DFT results

With PET-OMAD-S (machine-learned potential), we obtain for Hf5Zr3N8 [Cm] (-2% uniaxial strain along [010]) a volume of 11.4 Å³ per atom. With rev-vdW-DF2, we obtain for SnGe$_{3}$Te$_{4}$ [No. 6] a volume of 29.1 Å³ per atom. Calculations on NbW3S8 [Pmm2] with rev-vdW-DF2 yield a volume of 18.2 Å³ per atom. Calculations on β-tellurium(VI) oxide (biaxial ε$_{∥}$ = -4.5%, (0001) plane) with SevenNet-0 (machine-learned potential) yield a volume of 11.4 Å³ per atom. Experiment gives unstrained TeO3 (R-3c) a volume of 11.35 Å³/atom (diffraction). Calculations on the strontium lead zirconium oxide Sr$_{2}$PbZrO$_{6}$ [No. 123] (at 1.5 gigapascals) with DFT (PBEsol) yield a volume of 14.4 Å³ per atom. Calculations on PbBi6Te10 [R-3m] with PBE+D3(BJ) yield a volume of 33.5 Å³ per atom. As measured, it has a volume of 33.75 Å³/atom (diffraction). With r2SCAN meta-GGA, we obtain for the barium silver arsenide BaAgAs [No. 194] (biaxial ε$_{∥}$ = +1.5%, (10-10) plane) a volume of 28.4 Å³ per atom. Experimentally, unstrained BaAgAs (P63/mmc) has a volume of 27.32 Å³/atom (diffraction). With DFT (PBEsol), we obtain for MgZnHfSnO$_{6}$ [No. 146] (-1.2% uniaxial strain parallel to [0001]) a volume of 11.3 Å³ per atom. With r2SCAN meta-GGA, we obtain for CdZn$_{2}$SeTe$_{2}$ [No. 8] (biaxial ε$_{∥}$ = -1.2%, (010) plane) a volume of 28.1 Å³ per atom. With PET-OMat-S (machine-learned potential), we obtain for the indium gallium aluminum nitride In$_{2}$Ga$_{3}$AlN$_{6}$ [No. 6] (biaxial ε$_{∥}$ = -0.75%, (001) plane) a volume of 12.8 Å³ per atom. With DFT-LDA, we obtain for CoPdNi2Ge4 [Pm] a volume of 13.4 Å³ per atom. With rigid-ion Morse (force field), we obtain for Sr3SnTi2O9 [Cmmm] (+2.4% biaxial strain in the (001) plane) a volume of 12.9 Å³ per atom. With PET-OMat-S (machine-learned potential), we obtain for MnP-type iron(III) phosphide a volume of 11.3 Å³ per atom. In experiments on FeP (Pnma), the volume is 11.80 Å³/atom (diffraction). Calculations on rocksalt lead monotelluride [No. 225] with r2SCAN meta-GGA yield a volume of 34.9 Å³ per atom. Measurements on PbTe (Fm-3m) find a volume of 33.90 Å³/atom (diffraction). Calculations on cubic aluminum monophosphide with DFT (PBEsol) yield a volume of 20.5 Å³ per atom. Calculations on α-mercury(II) sulfide with PBE+D3(BJ) yield a volume of 23.4 Å³ per atom. When it is measured, the volume is 23.55 Å³/atom (diffraction).